DFT results

Ga8Se3S5 (P1, #1), neutral Se monovacancy (site 1 of 3), 32-atom cell / r2SCAN+D3(BJ) / calculated largest eigenvalue gap in the neighborhood of the Fermi level 0.712 eV / calculated ε(lowest unoccupied) − ε(highest occupied) 0.712 eV
InGa4P5 (I-4, #82), substitutional Zn impurity at the Ga site, 1 in 12 / hybrid DFT (HSE06) / calculated largest eigenvalue gap in the neighborhood of the Fermi level 2.207 eV / calculated ε(lowest unoccupied) − ε(highest occupied) 0.000 eV
Ga3Al3As4Sb2 (P3m1, #156), neutral Ga on the Al site (site 3 of 3), 48-atom cell / hybrid DFT (HSE06) / calculated largest eigenvalue gap in the neighborhood of the Fermi level 0.524 eV / calculated ε(lowest unoccupied) − ε(highest occupied) 0.524 eV
US2O9 (P-1), N substituting for O (site 2 of 9), 5.56% N / N12-SX (remark: doubtful) / calculated largest eigenvalue gap in the neighborhood of the Fermi level 3.016 eV
CdB2GeO6 (R-3, #148), substitutional In impurity at the B site, 1 in 8 / revTPSS / calculated largest eigenvalue gap in the neighborhood of the Fermi level 2.817 eV / calculated ε(lowest unoccupied) − ε(highest occupied) 2.817 eV
strontium yttrium oxide (Cmcm, #63), substitutional Na impurity at the Sr site, 1 in 4 / r2SCAN+D3(BJ) / calculated largest eigenvalue gap in the neighborhood of the Fermi level 3.701 eV / calculated ε(lowest unoccupied) − ε(highest occupied) 0.000 eV; vs expt.: undoped SrY2O4 (Pnma): band gap = 6.1 eV (vacuum-ultraviolet reflectance)
CaF2 (Fm-3m), K substituting for Ca, 6.25% K / r2SCANh / calculated largest eigenvalue gap in the neighborhood of the Fermi level 8.601 eV / total magnetization of the cell 1 Bohr magnetons / maximum site-projected spin moment 0.072 Bohr magnetons; vs expt.: undoped CaF2 (fluorite, Fm-3m): band gap = 12.2 eV (low temperature)
In7GaSe7S (Pm, #6) / HSE06+D3(BJ) / calculated largest eigenvalue gap in the neighborhood of the Fermi level 1.237 eV / calculated ε(lowest unoccupied) − ε(highest occupied) 1.237 eV
Rb2LiCoCl6 (P-3m1, #164) / r2SCAN+rVV10 / calculated largest eigenvalue gap in the neighborhood of the Fermi level 1.903 eV / calculated ε(lowest unoccupied) − ε(highest occupied) 1.903 eV
MgVO3 (Cmcm, #63), substitutional Sb impurity at the Mg site, 25% Sb / hybrid DFT (HSE06) (remark: doubtful) / calculated largest eigenvalue gap in the neighborhood of the Fermi level 2.901 eV
Mo2SSe2Te, Sb substituting for Te in a sheet, 25% Sb / N12-SX / calculated largest eigenvalue gap in the neighborhood of the Fermi level 1.016 eV / calculated ε(lowest unoccupied) − ε(highest occupied) 0.725 eV / total magnetization of the cell 1 Bohr magnetons / maximum site-projected spin moment 0.277 Bohr magnetons
delafossite silver aluminate (R-3m, #166), substitutional Cr impurity at the Ag site, 7.69% Cr / AM05 (remark: doubtful) / calculated largest eigenvalue gap in the neighborhood of the Fermi level 0.558 eV; vs expt.: undoped AgAlO2 (3-layer polytype, R-3m): band gap = 3.2 eV (powder, diffuse reflectance)
TaCoSi (F-43m), Nb substituting for Ta, 1 in 8 / DFT (LDA) / calculated largest eigenvalue gap in the neighborhood of the Fermi level 1.154 eV / calculated ε(lowest unoccupied) − ε(highest occupied) 1.154 eV
Cd4Hg3Te7 (P1, #1), neutral Hg monovacancy (site 3 of 3), 28-atom cell / hybrid DFT (HSE06) / calculated largest eigenvalue gap in the neighborhood of the Fermi level 0.968 eV / calculated ε(lowest unoccupied) − ε(highest occupied) 0.000 eV
rock-salt MgSe (Fm-3m), Cd substituting for Mg, 1 in 27 / rev-vdW-DF2 / calculated largest eigenvalue gap in the neighborhood of the Fermi level 1.656 eV / calculated ε(lowest unoccupied) − ε(highest occupied) 1.656 eV; vs expt.: undoped MgSe (zincblende, F-43m): band gap = 4.0 eV
In5As3S3 (Pm, #6) / hybrid DFT (HSE06) / calculated largest eigenvalue gap in the neighborhood of the Fermi level 0.981 eV / calculated ε(lowest unoccupied) − ε(highest occupied) 0.981 eV